* hexagonal scandium monotelluride (ScTe) in #194: r2SCAN lattice constant a 4.137 Å, lattice constant c 13.77 Å, density 5.618 g/cm³, mean distance to the nearest neighbour 2.922 Å, shortest distance from Te to its first shell of neighbours 2.901 Å, longest distance from Te to its first shell of neighbours 2.988 Å; vs measured: a = 4.097, c = 13.602 Å (293 K, diffraction); ScTe (hexagonal, P63/mmc): density 5.65 g/cm³ (298 K)
* monoclinic Mo2SeTe3 in #6: r²SCAN+D3(BJ) lattice constant a 6.244 Å, lattice constant b 3.436 Å, lattice constant c 13.65 Å, density 7.412 g/cm³, mean distance to the nearest neighbour 2.669 Å, β of the conventional cell 90.11 °
* monoclinic Pb2ZrSnSe6 in #8: r2SCAN lattice constant a 13.16 Å, lattice constant b 8.639 Å, lattice constant c 6.037 Å, density 5.375 g/cm³, mean distance to the nearest neighbour 2.595 Å, β of the conventional cell 98.77 °
* orthorhombic KMn3TaO9 in #31: PBE+U lattice constant a 3.849 Å, lattice constant b 6.253 Å, lattice constant c 14.70 Å